DFT results

V2O5 (Pbam), +4.5% shear strain between [010] and [001]; HSE06; calculated smallest direct gap: 2.579 eV [experiment: unstrained V2O5 (Pmmn): smallest direct gap 2.3 eV (powder, diffuse reflectance)]
SrPd4O8 (strontium palladium oxide) (R-3m); AM05 (remark: doubtful: the average over energy may be far from the value at the Fermi level itself, and can even change the other way); density of states within about 0.4 eV of the Fermi level: 0.800 states/eV per atom
Mo-Ru compound MoRu5 (Cmmm); PBEsol; calculated band gap: 0.0 eV
Ag2C3S3 (P-1); r2SCAN; density of states within about 0.4 eV of the Fermi level: 0.177 states/eV per atom
V2GaC MAX phase, (0001) plane strained biaxially by +2%; HSE06; calculated band gap: 0.0 eV
PbTaNO2 (P4/mmm); LDA; elastic constant C33: 422.8 GPa; elastic constant C44: 97.98 GPa; Poisson's ratio (Hill average): 0.279; longitudinal speed of sound in a polycrystal: 5.865 km/s; transverse speed of sound in a polycrystal: 3.248 km/s; elastic Debye temperature: 459.8 K
GeHBr3 (P63); r2SCAN+D3(BJ); mean electron effective mass: 0.88 electron masses
Al2SbBi (P-4m2); PBEsol; formation energy: 0.0 eV per atom
Nb6Sn2As (niobium tin arsenide) (P-62m); PBEsol (remark: without LO-TO splitting); highest zone-center phonon frequency: 308 cm⁻¹
Co5Ge (cobalt germanide) (P-3m1); r2SCAN; net magnetic moment: 1.5 μB per atom
Ir7Ge (iridium germanide) (Fm-3m); vdW-DF-C09 (remark: doubtful: it includes the strain energy of another functional's geometry); formation energy: 0.0 eV per atom
KOsO3 (potassium osmium oxide) (Pm-3m); HSE06; volume: 12 Å³ per atom
In2S3 (indium sulfide) (Cc), uniaxial [010] strain of -1.5%; mBEEF; hole mass (harmonic mean over directions): 1.241 m_e
Fr2TeCl6 (Fm-3m), +2.4% biaxial strain in (110), no Poisson relaxation; r2SCAN (remark: doubtful); mean electron effective mass: 0.77 electron masses
Ho2CN2O2 (P-3m1); SCAN0; largest spin moment on one atom: 3.967 μB
BeHgZn2Se4 (beryllium mercury zinc selenide) (R3m), uniaxial [0001] strain of +3%; PBEsol; volume: 23 Å³ per atom